Computed values

PBEsol+D3(BJ) run on AlN (F-43m), +3% axial strain in the [001] direction finished: calculated min. direct gap = 4.030 eV [experiment: AlN (F-43m): smallest direct gap = 5.93 eV (film, spectroscopic ellipsometry)]
DFT-r2SCAN run on B2PAs (P-4m2), sheared by +3% between the [100] and [001] axes finished: lowest Γ-point phonon frequency excluding acoustic modes (imaginary reported as negative) = 260.9 cm-1, κl,avg (300 K) = 388.5 W m-1 K-1, basal-plane (⊥ c) lattice thermal conductivity at T = 300 K = 420.1 W m-1 K-1, c-axis lattice thermal conductivity at 300 K = 325.4 W m-1 K-1, mean κ_lat of the monoisotopic crystal at T = 300 K = 414.6 W m-1 K-1